r²SCAN run on hexagonal CdS, +1% [1-100] uniaxial strain finished: volume = 25.5 Å³ per atom [measured: unstrained CdS (P63mc): volume = 25.12 Å³/atom (diffraction)]
SevenNet-0 (machine-learned potential) run on rhombohedral Hf3Ge3N8 (R-3m, rhombohedral), (11-20)-plane biaxial strain: -1.5% finished: energy relative to the unstrained cell = 5.901 meV/atom, mean in-plane stress, positive in tension = -5.296 GPa
MACE-MPA-0 (machine-learned potential) run on monoclinic AlGaAsSb (Cc, monoclinic) finished: volume = 26.5 Å³ per atom
LDA run on tetragonal Mn2AlGe (I4mm, tetragonal) finished: lowest optical phonon at the zone centre (negative if imaginary) = 113.6 cm⁻¹
HISS+SOC run on TiNb2C2 (Immm) finished: volume = 12.6 Å³ per atom
B3LYP run on Mg3BeN2O (P4/mmm) finished: calculated smallest direct gap = 3.128 eV
DD-RSH-CAM run on monoclinic Gd2Si2O7 (C2/m, monoclinic), (100)-plane biaxial strain: -0.75% finished: largest spin moment on one atom = 6.979 μB
MACE-MPA-0 (machine-learned potential) run on tetragonal ZnSnP2 (P-4m2, tetragonal), +2% (001) biaxial strain, out-of-plane dimension fixed finished: energy relative to the unstrained cell = 8.735 meV/atom, mean in-plane stress, positive in tension = 2.861 GPa